Relaxed structures from a DFT study of Au on Bi's site in SrBi2Ta2O9 (Cmc21)

They can include metastable forms and reference structures, such as a clean host or a free molecule. Learned potentials proposed many of the starting structures, and made any amorphous part.

A periodic cell (AuBi15O72Sr8Ta16, charge +3, atomic moments summing to 0.9 μB), relaxed in r2SCAN with forces of up to 0.30 eV/Å left:
112
Lattice="0 0 -11.1166 0 11.1055 -5.5583 12.5713 -2.7764 0" pbc="T T T"
O 10.481 8.427 -15.487
O 1.708 8.392 -15.408
O 6.345 8.317 -15.053
O 12.539 3.965 -14.118
O 8.612 4.495 -14.133
O 3.951 7.277 -14.087
Ta 10.49 4.17 -13.997
Sr 12.539 6.909 -14.019
Ta 2.084 6.979 -14.005
Bi 7.526 6.785 -13.593
Bi 4.951 3.989 -13.463
Bi 4.983 9.496 -13.491
O 10.499 2.693 -12.733
O 2.005 5.519 -12.735
O 10.435 8.255 -12.741
O 1.741 2.739 -12.623
O 10.847 5.5 -12.623
O 1.685 8.32 -12.638
O 6.181 2.567 -12.41
O 6.315 5.463 -12.331
O 6.302 8.205 -12.298
O 3.969 4.022 -11.452
Sr 12.568 -1.366 -11.251
O 8.634 1.016 -11.33
O 12.565 7.225 -11.346
O 3.965 9.303 -11.29
Ta 10.445 1.378 -11.214
Ta 2.117 4.181 -11.224
O 0.033 4.362 -11.232
O 8.652 6.459 -11.208
Sr 0.018 6.908 -11.219
Ta 10.553 6.952 -11.221
Ta 2.134 9.71 -11.224
Au 5.692 1.213 -10.995
Bi 7.556 -1.405 -10.776
Bi 7.694 4.566 -10.785
Bi 5.024 7.034 -10.765
O 2.128 0.078 -9.961
O 10.471 2.875 -9.961
O 10.445 8.414 -9.954
O 2.137 5.657 -9.941
O 1.694 8.397 -9.852
O 10.864 0.024 -9.821
O 1.847 2.825 -9.819
O 10.955 5.615 -9.85
O 6.138 -0.152 -9.62
O 4.866 2.382 -9.605
O 6.282 5.578 -9.524
O 6.28 8.364 -9.536
O 4.178 1.693 -8.69
O 8.655 4.637 -8.583
O 8.547 -1.03 -8.477
O 0.08 1.133 -8.485
Ta 1.944 1.362 -8.468
Sr 0.011 4.196 -8.467
Ta 10.5 4.204 -8.459
O 0.022 6.706 -8.501
O 3.959 7.383 -8.478
Ta 10.369 -1.354 -8.442
Ta 2.072 6.974 -8.443
Sr 0.016 9.762 -8.415
Bi 4.927 9.413 -7.967
Bi 7.602 6.796 -7.923
Bi 7.565 1.173 -7.826
Bi 4.938 4.254 -7.701
O 2.273 -0.055 -7.197
O 10.462 2.714 -7.206
O 2.146 5.488 -7.184
O 10.46 8.283 -7.182
O 10.9 -0.062 -7.086
O 1.817 2.725 -7.072
O 10.876 5.527 -7.063
O 1.674 8.3 -7.066
O 6.271 2.753 -6.903
O 6.242 -0.116 -6.755
O 6.257 5.584 -6.703
O 6.328 8.307 -6.718
O 8.616 1.038 -5.899
O 0.003 4.406 -5.797
O 8.619 6.64 -5.787
O 3.945 9.282 -5.807
Ta 10.506 1.397 -5.697
O 3.985 3.93 -5.718
Ta 2.073 4.181 -5.652
Sr 12.566 4.187 -5.652
Ta 10.493 6.949 -5.67
O 12.569 7.207 -5.728
Ta 2.117 9.717 -5.678
Sr 0 1.412 -5.616
Bi 7.5 -1.302 -5.155
Bi 5.027 1.558 -5.118
Bi 7.606 4.323 -5.096
Bi 5.001 7.069 -5.136
O 2.097 0.089 -4.416
O 10.446 2.837 -4.417
O 2.071 5.644 -4.393
O 10.846 0.068 -4.31
O 1.693 2.849 -4.297
O 10.826 5.607 -4.295
O 6.288 0.093 -3.984
O 6.379 2.828 -4.02
O 6.299 5.639 -3.974
O 3.943 1.8 -3.083
O 8.609 -0.97 -2.981
O 0.001 1.186 -2.969
Ta 10.467 -1.345 -2.888
Ta 2.099 1.413 -2.886
Sr -0.001 4.189 -2.844
Bi 7.623 1.234 -2.538
O 2.122 -0.077 -1.642
O 10.876 -0.033 -1.508
O 6.381 -0.063 -1.204

A periodic cell (AuBi15O72Sr8Ta16, charge +2), relaxed in r2SCAN with forces of up to 0.21 eV/Å left:
112
Lattice="0 0 -11.1166 0 11.1055 -5.5583 12.5713 -2.7764 0" pbc="T T T"
O 10.403 8.389 -15.483
O 1.732 8.373 -15.375
O 6.314 8.41 -15.084
O 8.618 4.509 -14.074
O 3.966 7.348 -14.101
Ta 10.456 4.177 -13.987
O 0.047 6.681 -14.046
Ta 2.11 6.943 -13.981
Sr 0.02 9.718 -13.979
Bi 7.507 6.761 -13.594
Bi 4.987 9.52 -13.538
O 6.26 2.609 -12.678
O 10.543 2.707 -12.682
O 2.265 5.43 -12.714
O 10.387 8.255 -12.695
O 1.808 2.723 -12.589
O 10.869 5.502 -12.609
O 1.712 8.248 -12.581
O 6.254 5.435 -12.404
O 6.276 8.214 -12.318
O 4.156 3.772 -11.283
O 8.611 6.417 -11.273
O 12.516 7.15 -11.274
O 3.951 9.37 -11.31
O 8.61 1.04 -11.23
Sr 0.038 1.382 -11.178
Au 5.752 1.44 -11.161
Ta 10.405 1.365 -11.204
Ta 2.067 4.168 -11.184
Sr 12.552 4.157 -11.187
O 0.147 4.377 -11.226
Ta 10.506 6.92 -11.208
Ta 2.096 9.692 -11.205
Bi 7.538 4.553 -10.825
Bi 7.586 -1.241 -10.688
Bi 4.956 7.131 -10.735
O 5.052 3.15 -10.328
O 2.151 0.064 -9.883
O 10.539 2.834 -9.921
O 2.236 5.633 -9.935
O 10.436 8.383 -9.919
O 10.894 0.044 -9.843
O 1.866 2.815 -9.784
O 10.883 5.584 -9.818
O 1.681 8.366 -9.829
O 6.167 0.115 -9.622
O 6.247 5.683 -9.566
O 6.26 8.429 -9.548
O 8.61 4.543 -8.564
O 12.523 -1.632 -8.514
O 8.618 -0.941 -8.55
O 0.048 6.682 -8.484
O 3.946 7.443 -8.513
Ta 10.517 -1.386 -8.433
Ta 2.183 1.405 -8.381
Sr 12.562 1.388 -8.423
Ta 10.448 4.182 -8.438
Ta 2.073 6.968 -8.406
Sr 0.01 9.737 -8.392
O 3.951 1.76 -8.04
Bi 7.497 6.778 -7.955
Bi 7.628 1.117 -7.913
Bi 4.948 9.485 -7.947
Bi 4.82 3.97 -7.802
O 10.451 2.707 -7.155
O 2.186 5.452 -7.177
O 2.007 -0.107 -7.139
O 10.461 8.263 -7.146
O 10.871 -0.044 -7.046
O 1.6 2.728 -7.03
O 10.874 5.502 -7.049
O 1.701 8.28 -7.024
O 6.325 2.723 -6.891
O 6.309 -0.145 -6.794
O 6.295 8.275 -6.756
O 6.211 5.49 -6.743
O 8.61 1.015 -5.825
O 3.925 3.748 -5.776
O 8.611 6.565 -5.768
O 3.954 9.296 -5.786
Ta 10.48 1.381 -5.66
O 12.568 1.68 -5.729
Ta 10.464 6.928 -5.653
O 0.007 9.965 -5.692
Sr 12.564 -1.426 -5.629
Ta 2.021 4.146 -5.648
Sr -0.001 6.972 -5.615
Ta 2.115 9.734 -5.622
Bi 5.012 1.513 -5.308
Bi 7.551 4.352 -5.291
Bi 7.526 -1.321 -5.216
Bi 4.999 7.143 -5.195
O 2.052 0.046 -4.364
O 10.45 2.818 -4.351
O 2.134 5.61 -4.375
O 10.872 0.049 -4.279
O 1.663 2.825 -4.269
O 10.866 5.582 -4.267
O 6.311 0.097 -4.054
O 6.302 2.873 -4.144
O 6.269 5.62 -4.009
O 3.942 1.772 -3.154
O 8.629 -0.986 -2.995
O 12.567 -1.603 -2.918
Ta 10.485 -1.375 -2.866
Ta 2.123 1.398 -2.876
Sr -0.001 4.165 -2.841
Bi 7.628 1.194 -2.704
Bi 5.012 3.998 -2.627
O 2.128 -0.078 -1.596
O 10.878 -0.026 -1.476
O 6.404 -0.036 -1.222

A periodic cell (AuBi15O72Sr8Ta16, charge +2), relaxed in r2SCAN with forces of up to 0.49 eV/Å left:
112
Lattice="0 0 -11.1166 0 11.1055 -5.5583 12.5713 -2.7764 0" pbc="T T T"
O 10.436 8.39 -15.486
O 1.725 8.329 -15.39
O 6.241 8.505 -15.052
O 8.63 4.557 -14.167
Ta 10.472 4.166 -13.998
O 0.019 6.681 -14.024
Ta 2.105 6.926 -13.956
O 3.952 7.34 -14.046
Sr 0.007 9.688 -13.989
Bi 5.077 4.175 -13.728
Bi 7.495 6.905 -13.576
Bi 4.935 9.567 -13.465
O 6.368 2.692 -12.716
O 10.472 2.679 -12.733
O 2.231 5.417 -12.689
O 10.428 8.244 -12.731
O 1.751 2.699 -12.602
O 10.828 5.481 -12.6
O 1.693 8.244 -12.582
O 6.309 5.497 -12.367
O 6.265 8.264 -12.294
O 8.675 0.909 -11.444
O 6.514 2.656 -11.294
O 0.035 4.369 -11.295
O 8.601 6.656 -11.298
O 12.55 7.151 -11.299
O 3.956 9.321 -11.296
Sr 12.566 -1.435 -11.208
Ta 10.494 1.357 -11.229
Ta 2.114 4.088 -11.177
Sr 12.559 4.124 -11.184
Ta 10.534 6.947 -11.226
Ta 2.102 9.681 -11.2
O 3.951 3.53 -10.982
Bi 7.405 -0.992 -10.78
Bi 7.783 4.673 -10.794
Bi 4.999 7.071 -10.69
Au 5.04 1.982 -10.196
O 1.984 0.011 -9.924
O 10.458 2.812 -9.946
O 2.097 5.582 -9.933
O 10.823 5.577 -9.851
O 10.505 8.394 -9.943
O 10.864 0.018 -9.835
O 1.596 2.778 -9.809
O 1.691 8.346 -9.827
O 6.178 0.409 -9.54
O 6.302 5.605 -9.547
O 6.283 8.401 -9.522
O 3.873 1.636 -8.617
O 8.605 4.54 -8.56
O 12.544 -1.662 -8.458
O 12.549 3.917 -8.499
O 3.955 7.243 -8.548
Ta 10.425 -1.369 -8.438
O 8.588 -0.944 -8.445
Ta 1.989 1.36 -8.433
Sr 12.548 1.396 -8.423
Ta 10.459 4.158 -8.425
Ta 2.094 6.932 -8.434
Sr 12.569 6.917 -8.4
Bi 5.027 9.61 -7.98
Bi 7.516 6.833 -7.902
Bi 7.63 1.196 -7.842
Bi 4.91 4.16 -7.712
O 2.095 -0.121 -7.155
O 10.424 2.667 -7.174
O 2.116 5.444 -7.168
O 10.45 8.228 -7.165
O 10.877 -0.06 -7.042
O 1.726 2.692 -7.033
O 10.829 5.473 -7.043
O 1.716 8.247 -7.045
O 6.261 2.713 -6.897
O 6.299 -0.117 -6.77
O 6.214 5.543 -6.706
O 6.282 8.292 -6.739
O 3.952 3.85 -5.762
O 12.546 7.132 -5.753
O 8.611 1 -5.749
Ta 10.479 1.359 -5.652
O 0.009 4.408 -5.747
O 8.601 6.542 -5.739
O 3.957 9.333 -5.734
Sr 0.002 1.36 -5.627
Ta 2.033 4.148 -5.635
Sr 0 6.946 -5.63
Ta 10.471 6.922 -5.647
Ta 2.099 9.689 -5.649
Bi 7.516 -1.32 -5.247
Bi 5.016 1.54 -5.169
Bi 7.612 4.395 -5.163
Bi 4.959 7.265 -5.176
O 2.079 0.035 -4.379
O 10.481 2.839 -4.392
O 10.885 0.045 -4.27
O 1.688 2.804 -4.277
O 2.105 5.587 -4.347
O 10.886 5.583 -4.273
O 6.262 2.937 -4.065
O 6.28 0.057 -4.043
O 6.253 5.66 -3.958
O 3.95 1.739 -3.121
O 8.648 -1.041 -2.991
Ta 10.518 -1.398 -2.871
O 0.015 1.124 -2.941
Ta 2.126 1.376 -2.869
Sr 0.024 4.156 -2.834
Bi 7.702 1.041 -2.555
O 2.128 -0.111 -1.61
O 10.922 -0.073 -1.506
O 6.326 -0.102 -1.345

A periodic cell (AuBi15O72Sr8Ta16), relaxed in r2SCAN with forces of up to 0.60 eV/Å left:
112
Lattice="0 0 -11.1166 0 11.1055 -5.5583 12.5713 -2.7764 0" pbc="T T T"
O 10.441 8.428 -15.555
O 1.684 8.394 -15.414
O 6.294 8.391 -15.109
O 12.543 3.942 -14.133
O 8.604 4.564 -14.107
O 3.927 7.332 -14.105
Ta 10.452 4.194 -14.019
Ta 2.07 6.964 -14.026
Sr 12.567 6.967 -14
Bi 7.518 6.757 -13.58
Bi 4.965 3.997 -13.498
Bi 4.976 9.523 -13.524
O 10.47 2.696 -12.764
O 2.021 5.487 -12.767
O 10.447 8.235 -12.764
O 1.721 2.731 -12.621
O 10.859 5.501 -12.623
O 1.665 8.275 -12.631
O 6.357 2.73 -12.44
O 6.259 5.486 -12.352
O 6.266 8.22 -12.34
O 8.666 0.916 -11.393
O 3.967 4.006 -11.435
O 3.923 9.345 -11.382
O -0.001 4.393 -11.275
O 8.608 6.56 -11.302
O 12.547 7.186 -11.294
Sr 0.026 1.407 -11.193
Ta 10.474 1.379 -11.245
Sr 12.564 4.148 -11.219
Ta 2.134 4.173 -11.235
Ta 10.469 6.939 -11.235
Ta 2.074 9.717 -11.245
Au 6.01 1.438 -10.966
Bi 7.594 4.436 -10.764
Bi 5.005 7.079 -10.791
Bi 7.618 -1.337 -10.701
O 10.412 2.867 -9.982
O 2.104 5.656 -9.968
O 10.451 8.427 -9.982
O 2.119 0.079 -9.945
O 10.866 5.606 -9.852
O 1.677 8.386 -9.852
O 10.864 0.064 -9.841
O 1.796 2.837 -9.828
O 6.283 0.034 -9.568
O 6.37 2.831 -9.567
O 6.258 5.652 -9.586
O 6.246 8.411 -9.57
O 8.613 -1.054 -8.6
O 8.61 4.594 -8.573
O 12.542 -1.614 -8.544
Ta 10.499 -1.374 -8.458
O 12.543 3.918 -8.526
Sr 0.003 4.171 -8.452
Ta 10.459 4.183 -8.463
Ta 2.076 6.973 -8.45
O 3.926 7.389 -8.512
Ta 2.162 1.418 -8.443
Sr 12.56 6.959 -8.433
O 3.953 1.766 -8.2
Bi 4.988 3.848 -8.023
Bi 7.506 6.752 -7.971
Bi 4.944 9.489 -7.956
Bi 7.576 1.183 -7.898
O 2.038 -0.093 -7.197
O 10.401 2.687 -7.211
O 2.103 5.469 -7.207
O 10.445 8.246 -7.218
O 10.835 -0.053 -7.066
O 1.616 2.732 -7.066
O 10.853 5.498 -7.065
O 1.657 8.282 -7.069
O 6.274 -0.136 -6.791
O 6.337 2.687 -6.781
O 6.227 5.458 -6.788
O 6.278 8.261 -6.775
O 8.606 0.997 -5.761
O 12.538 1.666 -5.758
O 3.924 3.75 -5.818
O 8.599 6.61 -5.782
O 12.565 7.208 -5.757
O 3.918 9.284 -5.818
Sr 12.56 -1.396 -5.66
Ta 10.468 1.393 -5.674
Ta 2.08 4.15 -5.695
Sr 12.556 4.179 -5.653
Ta 10.456 6.942 -5.689
Ta 2.09 9.736 -5.673
Bi 7.503 -1.284 -5.214
Bi 5.001 1.572 -5.217
Bi 7.505 4.333 -5.23
Bi 5.008 7.092 -5.215
O 2.112 0.083 -4.415
O 10.407 2.87 -4.418
O 2.109 5.634 -4.424
O 10.872 0.07 -4.29
O 1.667 2.84 -4.297
O 10.845 5.625 -4.295
O 6.271 0.072 -4.021
O 6.315 2.846 -4.033
O 6.26 5.648 -4.016
O 3.935 1.804 -3.069
O 8.62 -0.975 -3
O 0.002 1.148 -2.983
Ta 10.479 -1.362 -2.9
Ta 2.096 1.415 -2.899
Sr 0.002 4.192 -2.866
Bi 7.59 1.183 -2.609
O 2.116 -0.081 -1.648
O 10.91 -0.06 -1.517
O 6.277 -0.015 -1.223

A periodic cell (AuBi15O72Sr8Ta16, charge -1, atomic moments summing to 1 μB), relaxed in r2SCAN with forces of up to 0.18 eV/Å left:
112
Lattice="0 0 -11.1166 0 11.1055 -5.5583 12.5713 -2.7764 0" pbc="T T T"
O 10.457 8.438 -15.569
O 1.684 8.389 -15.424
O 6.287 8.372 -15.133
O 12.537 3.943 -14.13
O 8.614 4.575 -14.118
O 3.932 7.294 -14.125
Ta 10.462 4.194 -14.028
Ta 2.083 6.968 -14.036
Sr 0.007 9.753 -14.007
Bi 7.53 6.764 -13.586
Bi 5.029 9.567 -13.586
Bi 4.986 4.012 -13.532
O 10.452 2.687 -12.782
O 2.004 5.51 -12.753
O 10.46 8.228 -12.784
O 1.717 2.746 -12.63
O 10.869 5.495 -12.626
O 1.682 8.29 -12.644
O 6.342 2.755 -12.466
O 6.258 5.51 -12.365
O 6.293 8.256 -12.367
O 8.635 0.945 -11.358
O 3.967 4.029 -11.442
O 12.556 1.616 -11.286
O 8.622 6.568 -11.323
O 12.558 7.191 -11.314
O 3.933 9.351 -11.347
Sr 0.026 1.411 -11.202
Ta 10.462 1.384 -11.249
Ta 2.138 4.174 -11.248
Sr 0.005 6.925 -11.227
Ta 10.475 6.938 -11.245
Ta 2.094 9.718 -11.249
Au 5.782 1.454 -10.918
Bi 7.565 4.403 -10.764
Bi 5.032 7.114 -10.816
Bi 7.576 -1.281 -10.731
O 10.415 2.884 -10.001
O 2.08 5.638 -9.96
O 10.469 8.434 -9.999
O 2.13 0.067 -9.934
O 10.888 5.618 -9.857
O 1.678 8.379 -9.862
O 10.86 0.073 -9.845
O 1.794 2.833 -9.845
O 6.263 5.682 -9.6
O 6.269 8.437 -9.585
O 6.258 -0.031 -9.502
O 6.43 2.922 -9.46
O 8.623 -1.052 -8.59
O 8.637 4.626 -8.582
O 3.937 7.339 -8.552
O 12.552 -1.606 -8.55
Ta 10.492 -1.37 -8.465
Ta 2.178 1.423 -8.452
O 12.546 3.916 -8.529
Sr 0.009 4.17 -8.456
Ta 10.475 4.189 -8.471
Ta 2.096 6.973 -8.461
Sr 0.003 9.744 -8.442
O 3.968 1.779 -8.235
Bi 5.037 3.904 -8.055
Bi 7.538 1.213 -7.958
Bi 7.534 6.762 -7.99
Bi 5.003 9.531 -7.984
O 2.061 -0.072 -7.182
O 10.403 2.686 -7.228
O 2.099 5.488 -7.191
O 10.449 8.239 -7.236
O 10.846 -0.057 -7.067
O 1.638 2.745 -7.074
O 10.876 5.498 -7.068
O 1.675 8.293 -7.082
O 6.255 -0.1 -6.784
O 6.325 2.69 -6.763
O 6.268 5.444 -6.811
O 6.271 8.22 -6.794
O 8.609 1.005 -5.777
O 12.534 1.664 -5.77
O 3.928 3.776 -5.774
O 8.617 6.602 -5.804
O 3.932 9.286 -5.806
O 0.002 9.991 -5.765
Sr 12.57 -1.392 -5.672
Ta 10.465 1.394 -5.687
Ta 2.091 4.152 -5.697
Sr 12.569 4.176 -5.662
Ta 10.469 6.946 -5.697
Ta 2.11 9.736 -5.681
Bi 7.519 -1.237 -5.226
Bi 5.005 1.579 -5.245
Bi 7.526 4.318 -5.238
Bi 5.016 7.08 -5.237
O 2.102 0.075 -4.401
O 10.413 2.882 -4.438
O 2.081 5.626 -4.412
O 10.877 0.076 -4.295
O 1.661 2.834 -4.303
O 10.855 5.634 -4.298
O 6.312 2.854 -4.052
O 6.262 0.094 -4.036
O 6.28 5.642 -4.039
O 3.935 1.808 -3.061
O 8.629 -0.994 -3.033
O 0.002 1.156 -2.976
Ta 10.477 -1.36 -2.912
Ta 2.103 1.42 -2.905
Sr 0.001 4.193 -2.873
Bi 7.548 1.207 -2.546
O 2.122 -0.063 -1.633
O 10.884 -0.061 -1.515
O 6.316 -0.124 -1.288

A periodic cell (AuBi15O72Sr8Ta16, charge +1, atomic moments summing to 0.9 μB), relaxed in r2SCAN with forces of up to 0.10 eV/Å left:
112
Lattice="0 0 -11.1166 0 11.1055 -5.5583 12.5713 -2.7764 0" pbc="T T T"
O 10.378 8.445 -15.557
O 1.686 8.389 -15.422
O 6.303 8.386 -15.104
O 12.539 3.939 -14.146
O 8.602 4.571 -14.106
O 3.928 7.33 -14.096
Ta 10.455 4.198 -14.021
Ta 2.063 6.961 -14.029
Sr 12.57 6.967 -14.011
Bi 7.519 6.756 -13.591
Bi 4.977 3.992 -13.481
Bi 4.936 9.48 -13.505
O 10.47 2.694 -12.78
O 2.021 5.498 -12.759
O 10.419 8.243 -12.774
O 1.723 2.742 -12.63
O 10.86 5.503 -12.629
O 1.658 8.286 -12.645
O 6.359 2.708 -12.413
O 6.271 5.479 -12.353
O 6.256 8.201 -12.329
O 8.672 0.908 -11.416
O 3.972 4.003 -11.427
O 3.914 9.327 -11.391
Ta 10.479 1.385 -11.25
O -0.001 4.395 -11.279
O 8.612 6.539 -11.291
O 12.541 7.199 -11.304
Sr 0.027 1.416 -11.203
Sr 12.568 4.147 -11.227
Ta 2.135 4.174 -11.234
Ta 10.483 6.95 -11.241
Ta 2.068 9.718 -11.247
Au 6.056 1.437 -10.924
Bi 7.652 4.482 -10.772
Bi 5.007 7.037 -10.784
Bi 7.62 -1.349 -10.707
O 10.409 2.881 -10
O 2.108 5.653 -9.959
O 10.438 8.435 -9.99
O 2.119 0.076 -9.936
O 10.868 0.07 -9.853
O 10.877 5.617 -9.862
O 1.672 8.388 -9.86
O 1.793 2.832 -9.836
O 6.269 0.021 -9.56
O 6.266 5.628 -9.589
O 6.236 8.39 -9.567
O 6.435 2.778 -9.521
O 12.521 -1.618 -8.557
O 8.608 -0.949 -8.59
O 8.619 4.616 -8.592
Ta 10.523 -1.363 -8.465
O 12.545 3.93 -8.536
Sr 0.009 4.181 -8.471
Ta 10.471 4.193 -8.474
Ta 2.068 6.981 -8.452
O 3.924 7.397 -8.504
Ta 2.178 1.422 -8.446
Sr 12.558 6.971 -8.434
O 3.965 1.767 -8.218
Bi 5.003 3.851 -7.984
Bi 7.511 6.739 -7.957
Bi 7.522 1.117 -7.872
Bi 4.931 9.468 -7.948
O 2.034 -0.076 -7.189
O 10.422 2.697 -7.232
O 2.089 5.486 -7.198
O 10.447 8.25 -7.223
O 10.85 -0.048 -7.074
O 1.618 2.744 -7.079
O 10.85 5.507 -7.071
O 1.648 8.299 -7.077
O 6.239 -0.167 -6.763
O 6.347 2.663 -6.762
O 6.229 5.447 -6.776
O 6.284 8.268 -6.761
O 8.599 1.02 -5.887
O 12.526 1.667 -5.755
O 3.934 3.764 -5.844
O 8.591 6.608 -5.79
O 3.912 9.283 -5.823
Sr 12.567 -1.386 -5.662
Ta 10.496 1.411 -5.695
Ta 2.09 4.153 -5.702
Sr 12.557 4.191 -5.66
Ta 10.451 6.948 -5.689
O 12.55 7.218 -5.736
Ta 2.085 9.739 -5.67
Bi 7.485 -1.338 -5.193
Bi 5.005 1.545 -5.16
Bi 7.523 4.324 -5.197
Bi 5.013 7.085 -5.21
O 2.117 0.077 -4.41
O 10.382 2.878 -4.439
O 2.115 5.626 -4.42
O 10.824 0.083 -4.303
O 1.68 2.84 -4.31
O 10.837 5.631 -4.298
O 6.287 0.063 -4.009
O 6.323 2.838 -4.014
O 6.261 5.647 -4.008
O 3.938 1.796 -3.055
O 12.566 -1.611 -3.003
O 8.607 -0.987 -2.985
Ta 10.474 -1.359 -2.9
Ta 2.092 1.417 -2.901
Sr 0.004 4.189 -2.871
Bi 7.627 1.163 -2.585
O 2.094 -0.067 -1.637
O 10.913 -0.055 -1.529
O 6.266 0.001 -1.201
